Within rVV10, Hf2ZrS2Se4 [C2/m] (-3% biaxial strain in the (001) plane, other dimensions held) is found to have a ΔE vs. the undeformed cell of 14.37 meV per atom and an average of the two in-plane principal stresses (tension taken as positive) of -3.344 GPa. In5Ga2Sb7 [I-4m2] was studied in AK13 (remark: doubtful: the gap is so narrow that the bands may be inverted), where its m_h* (harmonic average over directions) equals 0.054 m₀. Within PBEsol, Rb2NaZrOF5 [I4mm] is found to have an average electron effective mass of 0.96 m₀. YPt2Zn [P4/mmm] was studied in HSE06, where its elastic Debye temperature θ_D equals 215.5 K. CaFe2Al3 [P4/mmm] (+3.38% shear strain between [110] and [001]) was studied in PBEsol+DMFT, where its largest long-lived d-shell local moment in the paramagnetic state equals 1.152 μ_B, its max. d-shell μ_inst equals 1.981 μ_B and its mass enhancement factor equals 2.489. Within vdW-DF2, Zn5S4Te [R3m] is found to have an atomic volume of 23.6 Å^3/atom. AgNCO [Cmcm] (ε_biax = +2% in the (100) plane) was studied in LDA (remark: doubtful: it relaxed to a cell whose proportions differ from the given one's by over 8%), where its calculated E_g^dir equals 1.659 eV. Within WC, ZrTiS4 [Imma] is found to have an atomic volume of 20.8 Å^3/atom. Within HSE06, BaSrLaRuO6 [R3] (uniaxial [11-20] strain of +1.5%) (remark: not the ground state) is found to have a net spin moment of 0.30 μB/atom. PbSiAs2 [I-42d] was studied in r2SCAN, where its lowest optical-branch frequency at the BZ center (negative for an imaginary mode) equals 36.65 cm^-1. L12 NiPt3 [Pm-3m] was studied in HSE06 (remark: doubtful: the run may have ended in a false, metastable or unconverged electronic or spin state; without LO-TO splitting), where its highest phonon wavenumber at q = 0 (without LO–TO splitting) equals 201 cm^-1. Within HSE06+BSE, AlN [P42/mnm] is found to have a RI at 589 nm (incl. excitons) of 2.176. In the lab, AlN (wurtzite, P63mc) shows a refractive index of 2.25 (at 400 nm). InSnSb [P63mc] (+1.2% uniaxial strain along [0001]) was studied in HSEsol+SOC, where its D(E) averaged from about 0.2 eV below to about 0.2 eV above E_F equals 0.343 states/eV per atom, its ΔE vs. the undeformed cell equals 0.739 meV per atom and its uniaxial stress (+ tensile, − compressive) equals 0.714 GPa. SnCdS2 [P-3m1] was studied in TM, where its calculated E_g^dir equals 0.806 eV. Within HISS, Nb4V3Mo2 [P-3m1] is found to have a D(E) averaged from about 0.2 eV below to about 0.2 eV above E_F of 0.816 states/eV per atom. Within PBEsol, BaNbCuAs2 [I-4m2] is found to have a (ρλ)_ab of 14.42 10⁻¹⁶ Ω m², a ρλ along the c-axis of 38.36 10⁻¹⁶ Ω m², an isotropic Poisson ratio (VRH) of 0.299, a longitudinal sound speed in the polycrystalline material of 4.111 km s⁻¹, a polycrystalline transverse sound velocity of 2.203 km s⁻¹ and an elastic Debye temperature θ_D of 261.9 K. GeS2 [Fdd2] (+1.6% uniaxial strain along [010]) was studied in r2SCAN, where its atomic volume equals 28.3 Å^3/atom. In experiments on unstrained GeS2 (Fdd2), the volume is 24.82 Å³/atom (diffraction). Within PBEsol, NiSn [P63/mmc] (-1.5% uniaxial strain along [0001]) (remark: without LO-TO splitting) is found to have a highest phonon wavenumber at q = 0 (without LO–TO splitting) of 277 cm^-1. TiCoAl2 [P4/mmm] was studied in LDA, where its formation energy per atom equals -0.43 eV/atom. Within PBEsol, CaMgAu2 [P4/mmm] is found to have a bulk modulus of 71 GPa. Within PET-OMat-S (machine-learned potential), AgAlGeSe4 [I-4] is found to have a bulk modulus of 29 GPa. In4GaAsSb4 [Imm2] was studied in PBEsol, where its elastic Debye temperature θ_D equals 209.5 K. Within HSE12s, W2AlC [P63/mmc] (-2.25% biaxial strain in the (10-10) plane) is found to have a calculated band gap E_g of 0.00 eV. Within LDA, H3F2 [P1] (at 6 gigapascals) is found to have an atomic volume of 6.6 Å^3/atom.